Q: What does r2SCAN+D3(BJ) give for CdI2-type SiS2 (+0.75% uniaxial strain along [11-20]) (remark: without LO-TO splitting)?
A: The highest zone-center phonon frequency is 575 cm⁻¹.
When unstrained SiS2 (bulk chain structure of edge-sharing tetrahedra, Ibam) is measured, the highest zone-centre phonon is 630 cm⁻¹ (Raman).